DFT results

Task: estimate the r2SCAN+rVV10 result for K<sub>2</sub>Hg<sub>3</sub>Ge<sub>2</sub>Te<sub>8</sub> in C2.
Answer: nearest neighbours (Ge–Te) 2.56 Å, nearest neighbours (Hg–Te) 2.68 Å and nearest neighbours (K–Te) 3.50 Å

Task: estimate the r2SCAN meta-GGA result for TbCoSi2 in Cmcm.
Answer: nearest neighbours (Co–Si) 2.21 Å and nearest neighbours (Tb–Si) 3.02 Å

Q: What does r2SCAN meta-GGA give for Y<sub>6</sub>SbS<sub>4</sub> in Cmcm?
A: The volume is 23 Å³/atom.

Q: What does r2SCAN meta-GGA give for Mg3B7O13S in I-4c2?
A: The mean electron effective mass is 8.50 m_e.

Task: estimate the r2SCAN meta-GGA result for Ca<sub>2</sub>Cu<sub>5</sub>Si<sub>3</sub> in Ibam.
Answer: interband ε2 (0.5 eV) 133, interband ε2 (0.75 eV) 65, interband ε2 (1 eV) 39, interband ε2 (1.25 eV) 23, interband ε2 (1.5 eV) 17 and interband ε2 (2 eV) 11

Task: estimate the r2SCAN+rVV10 result for In<sub>5</sub>Se<sub>5</sub>Cl in P2<sub>1</sub>/m.
Answer: distance to the next valence band 0.28 eV

Task: estimate the r2SCAN meta-GGA result for Ba<sub>3</sub>Au<sub>4</sub>Ga<sub>2</sub> in C2/m.
Answer: resistivity times mean free path along worst axis 23.9 ×10⁻¹⁶ Ω m²

Q: What does r2SCAN meta-GGA give for Y6MgRu5 in Immm?
A: The states at the Fermi level is 0.57 per eV per atom.

Q: What does r2SCAN+rVV10 give for Fr<sub>2</sub>NbBr<sub>4</sub>Cl<sub>2</sub> in I4/mmm?
A: The mean spins with what they induce (Nb) is 1 μB.

Q: What does r2SCAN meta-GGA give for ZrTaC in Pmmn?
A: The permittivity at 633 nm (ε1) is 2.8 and the permittivity at 633 nm (ε2) is 23.

Task: estimate the r2SCAN meta-GGA result for Co8Cu in I4/mmm.
Answer: colour CIELAB (L*) 83, colour CIELAB (a*) 2, colour CIELAB (b*) 3 and colour CIELAB (C*) 3

Q: What does r2SCAN meta-GGA give for SrNiPt<sub>2</sub>Ga<sub>4</sub> in R-3m?
A: The interband ε2 (3 eV) is 8.4 and the interband ε2 (5 eV) is 6.7.

Q: What does r2SCAN+U give for β-RbMnCl<sub>3</sub>·2H<sub>2</sub>O?
A: The quadrupole coupling size (Mn) is 16.2 MHz and the highest NQR line (Mn) is 4.83 MHz.

Q: What does r2SCAN meta-GGA give for Ta7Mo in R-3m?
A: The absorption of a small sphere in water (400 to 700 nm) is 16 μm²/μm³ and the absorption of a small sphere in water (700 to 1350 nm) is 4.6 μm²/μm³.

Task: estimate the r2SCAN meta-GGA result for Ca2SnO4 in Cmce.
Answer: gap slope with pressure 62.6 meV/GPa, calculated gap slope with log volume -8.27 eV, calculated least direct gap slope with log volume -8.18 eV and hydrostatic bulk modulus 132 GPa
In the lab, Ca2SnO4 (orthorhombic Pb2PtO4-type, Pbam) shows a bulk modulus of 125 GPa (300 K, high-pressure synchrotron powder XRD).

Task: estimate the HSE06 hybrid DFT result for K<sub>3</sub>AlSe<sub>3</sub> in P2<sub>1</sub>/c.
Answer: calculated least direct gap 3.68 eV and calculated band gap with spin-orbit coupling 3.50 eV

Task: estimate the r2SCAN+rVV10 result for ScIBr2 in C2/m.
Answer: hole density of states mass 1.6 m_e, effective density of valence states at 300 K 4.9e+19 per cm³ and distance to the next valence band 0.03 eV

Q: What does r2SCAN+U give for thortveitite-type Ni<sub>2</sub>As<sub>2</sub>O<sub>7</sub>?
A: The distance to the next valence band of its spin is 0.00 eV.

Task: estimate the r2SCAN+rVV10 result for La<sub>7</sub>BiSb<sub>2</sub>N<sub>2</sub> in I4/mmm.
Answer: states at the Fermi level per eV per atom of its element (La 5d) 1.15, states at the Fermi level per eV per atom of its element (La 4f) 0.15, states at the Fermi level per eV per atom of its element (Bi 6s) 0.009, states at the Fermi level per eV per atom of its element (Bi 6p) 0.16, states at the Fermi level per eV per atom of its element (Sb 5s) 0.006 and states at the Fermi level per eV per atom of its element (Sb 5p) 0.12

Task: estimate the r2SCAN+rVV10 result for Rb3P2Cl9 in P-3m1.
Answer: electron density of states mass 1.7 m_e, effective density of conduction states at 300 K 5.8e+19 per cm³, distance to the next conduction band 0.15 eV, hole mass 0.83 m_e, hole density of states mass 1.0 m_e and effective density of valence states at 300 K 2.5e+19 per cm³

Q: What does r2SCAN meta-GGA give for Ba<sub>4</sub>Ag<sub>3</sub>Sn in Pmm2?
A: The absorption of a small sphere in water (400 to 700 nm) is 30 μm²/μm³ and the absorption of a small sphere in water (700 to 1350 nm) is 8.1 μm²/μm³.

Q: What does r2SCAN meta-GGA give for Ba<sub>3</sub>CrN<sub>3</sub> in P6<sub>3</sub>/m?
A: The states at the Fermi level is 0.12 per eV per atom.

Task: estimate the r2SCAN meta-GGA result for TaMo6 in R-3.
Answer: absorption of a small sphere in water (400 to 700 nm) 9.7 μm²/μm³ and absorption of a small sphere in water (700 to 1350 nm) 3.9 μm²/μm³

Task: estimate the r2SCAN+U result for Cs2UBr5F in Cm.
Answer: electrons per atom (filled shells, Br 4p) 5.4, band centre from the valence band top (filled shells, Br 4p) -1.97 eV, electrons per atom (filled shells, F 2p) 5.4 and band centre from the valence band top (filled shells, F 2p) -5.02 eV